According to B3LYP, Sr4SiGeO8 in F222 has a computed electronic band gap of 5.55 eV.
According to WC, Al3As2Sb in I-4m2 has a computed electronic band gap of 1.08 eV.
At the HISS level, InB2AlSb4 in R3m shows a computed electronic band gap of 0.00 eV.
At the HSE06 level, In3Ga5P2As6 in R3m (+0.8% biaxial strain in the (0001) plane) shows a computed electronic band gap of 0.62 eV.
At the HSE06 level, Ga3Al2P2Sb3 in R3m shows a computed electronic band gap of 0.78 eV.
According to LDA, TaNO in I4_1md (-4.5% biaxial strain in the (001) plane, other dimensions held) has a computed electronic band gap of 1.69 eV. Experiment gives unstrained TaNO (P21/c) a band gap of 2.4 eV.
At the HSE06 level, 27R-SiC shows a computed electronic band gap of 2.93 eV. In experiments on SiC (α, P63mc), the band gap is 3.03 eV (0 K).
According to vdW-DF3-opt1, Si9C in R3m has a computed electronic band gap of 0.00 eV.
According to r2SCAN+rVV10, NiS2 in Pnnm (on the lattice of NiSe2) has a computed electronic band gap of 0.00 eV. Measurements on unstrained NiS2 (vaesite, Pa-3) find a band gap of 0.3 eV (300 K, approximate value).
At the HSE12s level, CaPdF6 in Fm-3m (on the lattice of SrPdF6) shows a computed electronic band gap of 4.99 eV.
According to r2SCAN, Au2CdPbS2Se2 in Fmm2 (on the lattice of Ag2CdPbS2Se2) has a computed electronic band gap of 0.00 eV.
At the LDA level, P2Te5 in Fdd2 (remark: doubtful: the gap is so narrow that the bands may be crossed or inverted) shows a computed electronic band gap of 0.06 eV.
At the DD-r2SCANH level, Pb4SSe2Te in R3m (at 4 GPa) shows a computed electronic band gap of 0.69 eV.
According to HSE06, Sc2HfN in Immm (+2.4% biaxial strain in the (001) plane, other dimensions held) has a computed electronic band gap of 0.00 eV.
According to r2SCAN+D3(BJ), Mg2V2I3Br5 in Cm (remark: not the ground state) has a computed electronic band gap of 2.10 eV.
According to HSE06, Hf2CrIn in P4/mmm (+2.4% uniaxial strain along [100], other dimensions held) has a computed electronic band gap of 0.00 eV.
According to HSE06, VAl2F4 in I4/mmm has a computed electronic band gap of 0.00 eV.
According to LDA, LiSnBi in R-3m has a computed electronic band gap of 0.00 eV.
According to HSE06, Al2HfO5 in Cmcm has a computed electronic band gap of 6.84 eV.
At the r2SCAN level, Mg3CdPd6Si2 in R3m shows a computed electronic band gap of 0.00 eV.
According to MS2, NbZr2TiN4 in Pmm2 has a computed electronic band gap of 0.00 eV.
According to HSEsol, VNb5N6 in P-62m has a computed electronic band gap of 0.00 eV.
According to HSE06, RbIO3 in R3m has a computed electronic band gap of 3.95 eV. In experiments on it, the band gap is 4.0 eV (powder).
At the HSE06 level, Sc2AgP2O in C2/m shows a computed electronic band gap of 0.00 eV.